First-principles data

We ran vdW-DF-cx on Cd₂PCl in R3m, no. 160 (biaxially strained by +0.8% in the (0001) plane) and found that its calculated E_gap is 0.00 eV. We ran WC on CaCdFe₅Zn₅ in P3m1, no. 156 and found that its calculated E_gap is 0.00 eV. When a sheet of VOBr (+4% biaxial strain in its plane) is calculated with DFT-r2SCAN, the calculated E_gap is 0.32 eV. When a sheet of GeO is calculated with DFT-PBE, the calculated E_gap is 2.11 eV. When Ti7NbC4 in R3m (-2.4% biaxial strain in the (10-10) plane) is calculated with DFT-PBE, the calculated E_gap is 0.00 eV. When ordered GaTe₀.₅Se₀.₅ in P6̄m2, no. 187 is calculated with DFT-HSE06, the calculated E_gap is 0.82 eV. Experimentally, GaTe0.5Se0.5 (alloy, monoclinic, C2/m) has a band gap of 1.8 eV (nanostructure, photoluminescence). When MgOsO₃ in R3̄, no. 148 is calculated with DFT-r2SCAN, the calculated E_gap is 0.00 eV. When ordered Sn₀.₅Si₀.₅O₂ in Cmmm, no. 65 is calculated with PW91, the calculated E_gap is 2.15 eV. When HfSnSi2O8 in I-4m2 (-1.2% biaxial strain in the (001) plane) is calculated with HSE06@PBE, the calculated E_gap is 4.56 eV. We ran DFT-HSE06 on a two-dimensional (2D) nanosheet of chromium disulfide and found that its calculated E_gap is 0.00 eV. We ran DFT-PBEsol on CSi₃ in Cm, no. 8 and found that its calculated E_gap is 0.00 eV. We ran PBE+D3(BJ)-ATM on carborundum in I4̄m2, no. 119 (biaxially strained by +2% in the (001) plane) and found that its calculated E_gap is 0.00 eV. When unstrained SiC (6H) is measured, the band gap is 3.0 eV (indirect, approximate). We ran DFT-r2SCAN on ZrWAlC in P3̄m1, no. 164 (ordering with P3m1 symmetry, 17% of pairs unlike) and found that its calculated E_gap is 0.00 eV. We ran DFT-HSE06 on PbHg2ZnTe4 in Pmm2 (+0.5% biaxial strain in the (001) plane) and found that its calculated E_gap is 0.68 eV. When LiBiWO₆ in Imma, no. 74 is calculated with HSE06@PBE, the calculated E_gap is 2.80 eV. When rocksalt zirconium mononitride (+3% strain applied along the [001] axis) is calculated with DFT-r2SCAN, the calculated E_gap is 0.00 eV. When unstrained ZrN (NaCl type, Fm-3m) is measured, the band gap is 0 eV (a metal, no gap). We ran rVV10 on Cd2Ge2N3Cl3 in R3 and found that its calculated E_gap is 0.90 eV. When Th3P4-type trizirconium tetranitride is calculated with DFT (LDA), the calculated E_gap is 0.76 eV. When it is measured, the band gap is 1.6 eV (cubic (c-Zr3N4)). When In₄Al₂P₃Sb₃ in Cm, no. 8 (fixed In₄Al₂P₃As₃ cell) is calculated with HSE06+D4, the calculated E_gap is 1.06 eV. When Ti₃In₂Ga₃ in P6̄m2, no. 187 is calculated with DFT (LDA), the calculated E_gap is 0.00 eV. We ran GW (G0W0@PBE) on In2AlAs3 in P3m1 and found that its calculated E_gap is 0.77 eV. We ran LAK on Ca₂HgSb in Fm3̄m, no. 225 (biaxially strained by +1% in the (111) plane) and found that its calculated E_gap is 0.00 eV. When siderite (ferrous carbonate) in R3̄c, no. 167 is calculated with optB88-vdW (remark: not the ground state), the calculated E_gap is 0.00 eV. When rocksalt tin(II) sulfide is calculated with LDA (VWN), the calculated E_gap is 0.00 eV. Experimentally, SnS (Pnma) has a band gap of 1.01 eV (powder, diffuse reflectance spectroscopy). When W3Co3SnGeSi2 in Pm is calculated with WC, the calculated E_gap is 0.00 eV. When FeSi-type ruthenium monosilicide in P2₁3, no. 198 (under 6 GPa) is calculated with PBEsol0 (remark: doubtful: the step to a band edge, which was taken from another method's bands, may not hold here), the calculated E_gap is 1.35 eV. When RuSi (P213) at ambient pressure is measured, the band gap is 0.26 eV (electrical transport). We ran DFT-PBEsol on Ta₃Si in Pm3̄n, no. 223 (fixed V₃Si cell) and found that its calculated E_gap is 0.00 eV. Measurements on unstrained Ta3Si (A15, Pm-3n) find a band gap of 0 eV (a metal, no gap). We ran DFT-PBE on IrAl in P3m1 and found that its calculated E_gap is 0.00 eV. We ran DFT-PBEsol on Ni₃Sn₂ in Pnma, no. 62 (biaxially strained by -2% in the (001) plane) and found that its calculated E_gap is 0.00 eV. When TaWMo₂Te₈ in P3m1, no. 156 is calculated with DFT-r2SCAN, the calculated E_gap is 0.00 eV. When SnBi₂Se₂S in Imm2, no. 44 (+1% strain applied along the [010] axis) is calculated with DFT-PBE, the calculated E_gap is 0.00 eV. We ran GFN1-xTB (tight binding) on MoSSe in P6̄m2, no. 187 (under 1 GPa) (remark: doubtful: it relaxed to a cell whose proportions differ from the given one's by over 8%) and found that its calculated E_gap is 0.58 eV. As measured, MoSSe (Janus 1H monolayer, P3m1) has an optical gap of 1.75 eV (monolayer, 77 K, photoluminescence).